First-principles data

A (010)-oriented surface of hafnium zirconium titanium nitride HfZrTiN3 (No. 44) (6.7 Å film) was studied in revPBE, where its work function equals 2.05 eV.
Within DFT-PBE, intermetallic PdNi (100) (No. 12) (13.0 Å film) is found to have a work function of 5.03 eV.
Within DFT-PBE, intermetallic LuHf2Zr (11-20) (No. 187) (8.1 Å film) is found to have a work function of 3.05 eV.
Within DFT-PBE, L12-ordered Fe3Pt (111) (4.2 Å film) is found to have a work function of 4.71 eV.
A (11-20)-oriented surface of lead germanide PbGe (No. 166) (5.1 Å film) was studied in DFT-PBE, where its work function equals 3.89 eV.
AlBP2 (100) (No. 12) (11.8 Å film) was studied in DFT (r2SCAN), where its work function equals 5.34 eV.
A (11-20)-oriented surface of silver chromium telluride AgCrTe2 (No. 164) (4.2 Å film) was studied in AM05, where its work function equals 4.68 eV.
Within DFT-PBEsol, the (110) surface of Cd2SSe (P4/mmm) (13.8 Å film) is found to have a work function of 5.09 eV.
Within DFT-PBE, bct tin (100) (No. 139) (11.9 Å film) is found to have a work function of 4.14 eV. In experiments on Sn (I41/amd), the work function is 4.4 eV ((100) face).
Within DFT-PBE, hcp zinc (0001) (No. 194) (9.8 Å film) is found to have a work function of 4.09 eV. When it is measured, the work function is 4.4 eV (single crystal, (0001) face, photoemission).
intermetallic LaCu2 (10-11) (No. 191) (10.5 Å film) was studied in PBE+D3(BJ), where its work function equals 2.55 eV.
Within DFT-PBE, hexagonal close-packed strontium (10-10) (14.5 Å film) is found to have a work function of 2.53 eV. In experiments on Sr (Fm-3m), the work function is 2.59 eV (experimental value quoted from Michaelson's 1977 compilation).
A (001)-oriented film of dicalcium cuprate (about 12 Å thick, with Sr for the outermost Ca) was studied in PBE+D3(BJ), where its work function equals 2.04 eV.
beta-nickel hydride (001) (9.3 Å film) was studied in DFT-PBEsol, where its work function equals 4.97 eV.
CrNb2CN2 (001) (No. 71) (13.8 Å film) was studied in DFT-PBEsol, where its work function equals 3.51 eV.
Within revPBE, intermetallic PdAu (10-10) (No. 166) (5.7 Å film) is found to have a work function of 4.98 eV.